DFT results

Q: What does PBEsol give for zinc-blende SnGe?
A: The density of states within about 0.2 eV of the Fermi level is 0.046 states/eV per atom and the energy relative to the P3m1 structure is -51.54 meV/atom.

Task: estimate the MACE-MPA-0 (machine-learned potential) result for KBi2 in Fd-3m.
Answer: shear modulus (Hill average) 8.27 GPa, Young's modulus (Hill average) 22.41 GPa, elastic constant C11 35.96 GPa, elastic constant C12 20.69 GPa, elastic constant C44 8.72 GPa and Poisson's ratio (Hill average) 0.355

Q: What does HSE06@PBE give for Ga4PAs3 in I-42m (-3% biaxial strain in the (001) plane)?
A: The computed smallest direct gap is 1.385 eV.
Experiment gives Ga4PAs3 (alloy, F-43m) a band gap of 1.72 eV (film, photoluminescence).

Task: estimate the PBE+D3(BJ)-ATM result for rock-salt TiN in Fm-3m (+1% uniaxial strain along [001]).
Answer: density of states at the Fermi level 0.418 states/eV per atom, mean Fermi velocity 7.168 10⁵ m/s, energy relative to the unstrained cell 1.763 meV/atom and uniaxial stress, positive in tension 5.871 GPa

Q: What does PBE give for cubic strontium dichloride (sheared by +0.75% between the [110] and [001] axes)?
A: The static dielectric constant is 8.
In the lab, unstrained SrCl2 (fluorite, Fm-3m) shows a static permittivity of 9.2 (298 K).

Task: estimate the PBEsol result for rhombohedral KNbO3 in R3m (at 2 GPa).
Answer: static dielectric constant 55
In experiments on KNbO3 (perovskite, Amm2) at ambient pressure, the static permittivity is 700 (298 K).

Task: estimate the MACE-MPA-0 (machine-learned potential) result for Nd2CuO4 in I4/mmm (+1.5% uniaxial strain along [001]).
Answer: energy relative to the unstrained cell 1.765 meV/atom and uniaxial stress, positive in tension 2.680 GPa

Q: What does GW (G0W0 from PBE) give for InYO3 in P3m1?
A: The computed band gap is 3.2 eV.
Experimentally, InYO3 (P63cm) has a band gap of 3.8 eV (powder, diffuse reflectance edge).

Task: estimate the PBE+D3(BJ) result for SnSSe in P-3m1 (on the lattice of WSSe).
Answer: density of states within about 0.2 eV of the Fermi level 0.503 states/eV per atom, elastic constant C11 107.2 GPa, elastic constant C12 38.95 GPa, elastic constant C13 69.42 GPa, elastic constant C33 120.6 GPa and elastic constant C44 -7.84 GPa

Task: estimate the PBEsol result for orthorhombic lanthanum dititanate in Cmc2_1 (sheared by +1.2% between the [010] and [100] axes).
Answer: mean electron effective mass 1.40 m_e

Q: What does PBE give for TaRuS4 in P2_1/c?
A: The volume is 17 Å³/atom.

Task: estimate the PBE result for tetragonal PbTiO3 in P4mm (+1.2% biaxial strain in the (100) plane).
Answer: volume 14 Å³/atom
When unstrained PbTiO3 (P4mm) is measured, the volume is 12.63 Å³/atom (diffraction).

Task: estimate the r2SCAN result for Ge2BiSb3Te8 in Cm.
Answer: volume 31 Å³/atom

Task: estimate the PBE result for Mn3CoNi4 in Cmmm (biaxial ε∥ = +0.8%, (001) plane).
Answer: volume 12 Å³/atom

Task: estimate the MACE-MPA-0 (machine-learned potential) result for Hf2TiMoSi2 in P2_1/m (remark: without LO-TO splitting).
Answer: highest zone-center phonon frequency 352 cm-1

Task: estimate the HSE06 result for rutile hafnium(IV) oxide in P4_2/mnm.
Answer: computed smallest direct gap 5.522 eV
As measured, HfO2 (monoclinic, P21/c) has a smallest direct gap of 5.61 eV (powder, 300 K, diffuse reflectance).

Q: What does PBE+U give for Ca3CoVO6 in C2/c?
A: The lattice constant a is 8.836 Å, the lattice constant b is 9.289 Å, the lattice constant c is 6.515 Å and the β of the conventional cell is 92.90 °.

Task: estimate the SevenNet-0 (machine-learned potential) result for monocalcium ferrite in Cmcm (under uniaxial strain of -2% in the [001] direction).
Answer: energy relative to the unstrained cell 2.670 meV/atom and uniaxial stress, positive in tension -3.885 GPa

Q: What does r2SCAN give for MoHfC2 in P-3m1?
A: The density of states within about 0.2 eV of the Fermi level is 0.285 states/eV per atom and the mean Fermi velocity is 3.920 10⁵ m/s.

Q: What does r2SCAN give for a sheet of TiZr2S6?
A: The computed smallest direct gap is 0.920 eV.

Task: estimate the rev-vdW-DF2 result for NbW3Se8 in P-6m2.
Answer: volume 21 Å³/atom

Task: estimate the HSE06@PBE result for SrF2 in Pnma.
Answer: computed band gap 9.5 eV

Task: estimate the PBE result for Rb3Fe4Ge16 in I4/mmm.
Answer: volume 21 Å³/atom

Q: What does PBEsol give for Ag5PS4I2 in Amm2?
A: The hole mass (harmonic mean over directions) is 0.902 m_e.

Q: What does revPBE+D3(BJ) give for Al2PAs in R-3m?
A: The lowest optical phonon at the zone centre (negative if imaginary) is 160.6 cm⁻¹.

Task: estimate the PBEsol result for TiTaW2Co12 in Amm2.
Answer: lattice constant a 5.024 Å, lattice constant b 7.101 Å, lattice constant c 10.04 Å, density 12.09 g/cm³, mean distance to the nearest neighbour 2.489 Å and shortest distance from Ti to its first shell of neighbours 2.496 Å

Task: estimate the HSE06@PBE result for a sheet of germanium(II) sulfide.
Answer: computed band gap 2.5 eV

Task: estimate the PBEsol+D3(BJ)-ATM result for ZrGeO4 in I-4m2 (remark: without LO-TO splitting).
Answer: highest zone-center phonon frequency 726 cm-1
As measured, ZrGeO4 (I41/a) has a highest zone-centre phonon of 802 cm⁻¹ (powder, Raman spectroscopy).

Q: What does PBE+D3(BJ) give for Bi4S3Te3 in R3m (+2% uniaxial strain along [1-100])?
A: The volume is 29 Å³/atom.

Task: estimate the PBE+D3(BJ) result for nickel hexathiohypodiphosphate in C2/m (biaxial ε∥ = +0.5%, (001) plane).
Answer: net magnetic moment 0.0 μB/atom

Task: estimate the GFN1-xTB (tight binding) result for 1T-TiSe2 in P-3m1 (at 2 GPa) (remark: doubtful: it relaxed to a cell whose proportions differ from the given one's by over 8%).
Answer: density of states within about 0.2 eV of the Fermi level 0.754 states/eV per atom and mean Fermi velocity 1.032 10⁵ m/s

Task: estimate the LDA result for SrZrO3 in Amm2.
Answer: formation energy -3.6 eV/atom
In the lab, SrZrO3 (Pnma) shows a formation enthalpy of -1767.3 kJ/mol, or -3.6634 eV/atom (298 K).